Calculated properties

When TiTcNiAl (F-43m) is calculated with PBEsol, the volume per atom is 13 Å3/atom.
We ran r2SCAN on NaLiPb2S3 (Cm) and found that its conduction-band effective mass is 0.40 m0.
In the lab, CuGaS2 (I-42d) shows a volume of 18.75 Å³/atom (diffraction). We ran PET-OMat-S (machine-learned potential) on chalcopyrite CuGaS2 (I-42d) and found that its volume per atom is 19 Å3/atom.
When HgCd3Se2Te2 (P3m1) is calculated with PET-MAD-S 1.6+D3(BJ) (machine-learned potential), the volume per atom is 31 Å3/atom.
When Ga2Al4AsP5 (P3m1) is calculated with PBEsol, the volume per atom is 21 Å3/atom.
We ran PBEsol on Tl2MgH4 (I4/mmm) and found that its density is 7.127 g/cm^3, its mean NN distance is 2.181 Å, its a-axis lattice constant is 3.918 Å, its cell length c is 13.27 Å and its average distance from the Tl site to its 9 nearest neighbors is 2.759 Å.
We ran HSE06 on InAu2Sb (P21/m) and found that its computed E_g is 0.0 eV.
When RbHgTlCl6 (P312) (on the lattice of CsHgTlCl6) is calculated with r2SCAN+SOC, the conduction-band effective mass is 0.93 m0.
We ran HSE06 on Pb2ZrTaO6 (Fm-3m) and found that its computed E_g is 0.0 eV.
When Zr4HfCrN6 (C2/m) is calculated with r2SCAN, the volume per atom is 13 Å3/atom.
When Cu2HgSnSe4 (Amm2) is calculated with MACE-MPA-0 (machine-learned potential), the configurational energy (I-42m ordering taken as zero) is 37.10 meV atom⁻¹.
We ran PET-OMat-S (machine-learned potential) on Bi3Se2S2 (C2/m) and found that its formation energy from the elements is -0.3 eV atom⁻¹.
We ran mBEEF on Mg2PN3 (Cmc21) (+1.2% biaxial strain in the (100) plane) and found that its conduction-band effective mass is 0.39 m0.
When NbNi2Si3 (R3m) is calculated with r2SCAN, the formation energy from the elements is -0.4 eV atom⁻¹.
We ran M11 on MgMnCl4 (P2/m) and found that its maximum atom-resolved spin moment is 4.775 Bohr magnetons.
When Y2NiPdSn (Imm2) is calculated with PET-OMat-S (machine-learned potential) (remark: without LO-TO splitting), the top zone-centre optical mode is 196 cm^-1.
When Mn2PdNiSb2 (R3m) (biaxially strained by +1% in the (0001) plane) is calculated with MACE-MPA-0 (machine-learned potential), the energy difference ΔE with respect to the unstrained lattice is 1.808 meV atom⁻¹ and the mean in-plane normal stress in the tension-positive convention is 1.519 GPa.
When Na2ThAs2 (P-3m1) is calculated with MACE-MPA-0 (machine-learned potential), the volume per atom is 27 Å3/atom.
We ran PBEsol on PdCu4Ga (F-43m) and found that its formation energy from the elements is -0.1 eV atom⁻¹.
In the lab, Mg3V2O8 (Cmce) shows an optical gap of 3.85 eV (fundamental absorption boundary, optical absorption). When Mg3V2O8 (R-3m) is calculated with HSE06, the computed E_g is 4.7 eV.
When Hf2ReS3Se3 (Cm) is calculated with r2SCAN+D3(BJ), the density of electronic states g(E) within roughly 0.2 eV on either side of the Fermi level is 0.170 states/eV per atom.
We ran r2SCAN+D3(BJ) on ScICl (P1) (Cm atomic arrangement) (remark: doubtful: it includes the strain energy of another functional's geometry) and found that its configurational energy (C2/m ordering taken as zero) is 3.125 meV atom⁻¹.
When Pt3PdFe4 (P4mm) is calculated with HLE17, the density of electronic states g(E) within roughly 0.2 eV on either side of the Fermi level is 0.778 states/eV per atom, the DOS spin polarization near E_F is -66.72 % and the maximum atom-resolved spin moment is 3.153 Bohr magnetons.
When Lu4ScAl5 (P4/mmm) is calculated with PBEsol, the formation energy from the elements is -0.4 eV atom⁻¹.
We ran LDA on PtCo2PdNi4 (Pmmm) and found that its density of electronic states g(E) within roughly 0.2 eV on either side of the Fermi level is 1.417 states/eV per atom, its DOS spin polarization near E_F is -71.18 % and its maximum atom-resolved spin moment is 1.682 Bohr magnetons.
We ran GFN1-xTB (tight binding) on Ti2SnPtS8 (P2/m) (remark: doubtful: it relaxed to a cell whose proportions differ from the given one's by over 8%) and found that its density of electronic states g(E) within roughly 0.4 eV on either side of the Fermi level is 0.582 states/eV per atom.
We ran HSE06 on Sr2RhFeSi2 (P-4m2) and found that its computed E_g is 0.0 eV.
When FeNi9Zn2 (P4/mmm) (-1% biaxial strain in the (001) plane) is calculated with PBEsol, the lattice strain Δd/d_0 of the (001) planes is 1.240 %.
When C5H7N3O3 (P21/c) is calculated with DD-RSH-CAM, the computed E_g is 5.1 eV.
We ran vdW-DF on MgTaRu2 (P4/mmm) and found that its density of electronic states g(E) within roughly 0.2 eV on either side of the Fermi level is 0.570 states/eV per atom and its mean Fermi speed is 4.598 10⁵ m/s.
When LaCoGa6 (P4/mmm) is calculated with BEEF-vdW, the formation energy from the elements is -0.4 eV atom⁻¹.
When Cu2PbSeTe2 (Cmc21) is calculated with PBEsol, the formation energy from the elements is -0.1 eV atom⁻¹.